(PCl4)(ICl2) (P-421m): calculated and measured properties

### Density
| source | value | notes |
|---|---|---|
| r2SCAN+D4 | 2.49 g/cm³ | calculated |
| r2SCAN+rVV10 | 2.56 g/cm³ | calculated |
| HSE06+D3 | 2.33 g/cm³ | calculated |
| measured | 2.53 g/cm³ | tetragonal, single crystal, X-ray density from lattice constants, X-ray diffraction |

### Lattice constant c
| source | value | notes |
|---|---|---|
| HSE06+D3 | 5.658 Å | calculated |
| measured | 5.68 Å | crystal structure determination |

### Lattice constant a
| source | value | notes |
|---|---|---|
| HSE06+D3 | 9.659 Å | calculated |
| measured | 9.26 Å | crystal structure determination |